First-principles data

Formula  Space group  Case  Functional  Result  measured
potassium indium chloride K₃In₂Cl₅  I4/mmm  -  PBEsol  single-crystal elastic constant C13 8.04 GPa; single-crystal elastic constant C33 45.66 GPa; single-crystal elastic constant C44 4.55 GPa; νH 0.321; vL (polycrystal) 3.323 km s⁻¹; transverse elastic wave velocity in the polycrystal 1.708 km s⁻¹  -
cadmium sulfide  R3m  -  r2SCAN  average volume per atom 25.4 Å3/atom  CdS (F-43m): volume 24.81 Å³/atom (diffraction)
K2EuCdBiSb  I212121  -  PBEsol  lowest optical phonon frequency at Γ (imaginary shown as negative) 44.70 cm⁻¹  -
AuCu3-type LaPb₃  -  -  PBEsol  νH 0.299; vL (polycrystal) 2.880 km s⁻¹; transverse elastic wave velocity in the polycrystal 1.543 km s⁻¹; Debye temperature from elastic wave velocities 166.8 K  -
ordered Sr₀.₅Ca₀.₅Cd  Fm-3m  using the SrCaAg₂ cell parameters  PBEsol  DOS near EF (about ±0.2 eV) 0.647 states/eV per atom; average vF 5.695 10⁵ m/s; Drude ħω_p (rms average over x, y and z) 5.115 eV; (ρλ)_avg over directions 12.68 10⁻¹⁶ Ω m²  -
ordered GeS₀.₂₅Se₀.₂₅Te₀.₅  R3m  at 6 GPa  HISS  calculated direct gap Eg,dir 0.662 eV  -
intermetallic TaIrCoNi  I-4m2  -  r2SCAN+rVV10  calculated bandgap 0.00 eV  -
Ag2CuSbTe4  I-42m  -  HSE06  K0 41 GPa  -